Calculated properties

Within DD-r2SCANH, ordered Al0.5In0.5Br3 [C2, no. 5] is found to have a computed VBM–CBM gap of 5.1 eV.

a (0001)-oriented hexagonal close-packed tin surface (slab thickness = 21.3 Å) was studied in HSE, where its electron work function equals 3.9 eV. Measurements on Sn (I41/amd) find a work function of 4.42 eV.

W_Si in Mn5Si3-type pentaniobium trisilicide (1-in-12 replacement) was studied in r²SCAN, where its DOS within ~0.4 eV of EF equals 0.616 states/eV per atom.

cubic inverse perovskite Ca3SiO was studied in HISS, where its computed largest energy gap near the Fermi level equals 0.683 eV and its computed energy separation between the highest filled and lowest empty states equals 0.683 eV. Experimentally, Ca3SiO (Pnma) has a band gap of 0.87 eV (powder, diffuse reflectance).

A (110)-oriented film of Rh8Ti (approximately 11 Å thick, {100} in cubic notation, with ruthenium replacing the outermost rhodium) was studied in HISS, where its computed VBM–CBM gap equals 0.0 eV.

a (110)-oriented InTl4Br5 surface [I4/m, no. 87] (slab thickness = 14.6 Å) was studied in r²SCAN, where its valence band maximum below the vacuum level equals 5.1 eV.

AuSb [P2_1/m, no. 11] was studied in HSE, where its computed VBM–CBM gap equals 0.0 eV.

a (100)-oriented Ru2LaGeSi surface [I4mm, no. 107] (slab thickness = 8.5 Å) was studied in optPBE-vdW, where its electron work function equals 4.3 eV.

Nb_Zr in Ir5ZrP [P4/mmm, no. 123] (1-in-4 replacement) was studied in r2SCAN+SOC, where its DOS within ~0.4 eV of EF equals 0.513 states/eV per atom.

NiAgK2Br6 [R-3, no. 148] was studied in GGA-PBEsol, where its unit-cell parameter a equals 7.311 Å, its lattice constant c equals 17.33 Å, its theoretical density equals 4.496 g/cc, its nearest-neighbor distance averaged over all atoms equals 2.650 Å and its minimum distance between any two atoms equals 2.453 Å.

Zn3CuSc3Si2 [P-62m, no. 189] was studied in r2SCAN+D3(BJ), where its DOS within ~0.2 eV of EF equals 0.250 states/eV per atom.

Within HSE, a (11-20)-oriented Cu5Ag2 surface [R-3m, no. 166] (slab thickness = 6.7 Å) is found to have an electron work function of 4.1 eV.